rhombohedral AgPd2Sn (space group R3m, no. 160); SevenNet-l3i5 (machine-learned potential); volume per atom: 17 A^3/atom
orthorhombic TiTa (space group Cmmm, no. 65), (001) in-plane biaxial strain of +1%; PBEsol; volume per atom: 17 A^3/atom
monoclinic InGa3As4 (space group Pm, no. 6); PBE; volume per atom: 25 A^3/atom
orthorhombic Hf2W (space group Cmmm, no. 65); PBEsol; volume per atom: 19 A^3/atom
Li2TaNbO6 (space group C2), +1% uniaxial strain along [001]; SevenNet-l3i5 (machine-learned potential); volume per atom: 13 A^3/atom
tetragonal HfZr3O8 (space group P-4m2, no. 115); PW91; volume per atom: 11 A^3/atom
orthorhombic WMoSe4 (space group Pmma, no. 51), (001) in-plane biaxial strain of +0.5%; r²SCAN+D3(BJ); volume per atom: 21 A^3/atom
tetragonal CuTlSe2 (space group I-42d, no. 122), (001) in-plane biaxial strain of +0.75%; PBE+D3(BJ); volume per atom: 26 A^3/atom [observed: unstrained CuTlSe2 (I-42d): volume = 24.81 Å³/atom (diffraction)]
trigonal MgCd2Zn3Se6 (space group P31m, no. 157); PET-OMAD-S+D3(BJ) (machine-learned potential); volume per atom: 24 A^3/atom
hexagonal BaCaO2 (space group P-6m2, no. 187); MACE-MPA-0 (machine-learned potential); volume per atom: 18 A^3/atom
CuAuO2 (space group R-3m); AM05; volume per atom: 14 A^3/atom
antifluorite Li2S (space group Fm-3m); r²SCAN+D3(BJ); volume per atom: 15 A^3/atom [observed: volume = 15.62 Å³/atom (diffraction)]
bcc Fe (space group Im-3m, no. 229); revTPSS; volume per atom: 11 A^3/atom [observed: volume = 11.78 Å³/atom (diffraction)]
monoclinic GaAlP2 (space group P2/m, no. 10); PET-OMat-S (machine-learned potential); volume per atom: 21 A^3/atom
orthorhombic W3MoSe8 (space group Imm2, no. 44), (010) in-plane biaxial strain of -0.75%; PBE+D3(BJ); volume per atom: 20 A^3/atom
Dy2Cr2O7 (space group I41/a); PBE+U; volume per atom: 12 A^3/atom
tetragonal SrMgCl4 (space group P4/mmm, no. 123); PBE; volume per atom: 25 A^3/atom
orthorhombic Mn4Ga3Al (space group Pmmm, no. 47); RPBE; volume per atom: 14 A^3/atom
CoNiO4 (space group Amm2); LDA; volume per atom: 8 A^3/atom
39R-SiC, (11-20) in-plane biaxial strain of -3%; EDIP (force field); volume per atom: 10 A^3/atom [observed: unstrained SiC (P3m1): volume = 10.33 Å³/atom (diffraction)]
monoclinic CuZr (space group Cm, no. 8), (001) in-plane biaxial strain of +1%; PBEsol; volume per atom: 17 A^3/atom
orthorhombic Ge3SiO8 (space group Immm, no. 71); r²SCAN; volume per atom: 9 A^3/atom
monoclinic Ag2PbO2 (space group C2/c, no. 15), (001) in-plane biaxial strain of -4.5%; PBE; volume per atom: 18 A^3/atom [observed: unstrained Ag2PbO2 (C2/c): volume = 17.34 Å³/atom (diffraction)]
tetragonal Y8O8STe3 (space group P4/mmm, no. 123), at a pressure of 4 GPa; PET-OMAD-S+D3(BJ) (machine-learned potential); volume per atom: 17 A^3/atom